DFT results

When FeMn2Ni9 [#65] ((001)-plane biaxial strain: +2%, cell clamped out of plane) is calculated with MACE-MPA-0 (machine-learned potential), the strain energy is 11.81 meV atom⁻¹ and the mean biaxial stress (tension positive) is 7.896 GPa.
We ran DFT-HSE06 on 2H-MoTe2 and found that its theoretical min. direct gap is 1.413 eV. Experimentally, it has a smallest direct gap of 1.06 eV (roughly, as the A exciton's energy, at an unstated temperature, by spectroscopic ellipsometry, on exfoliated multilayer flakes).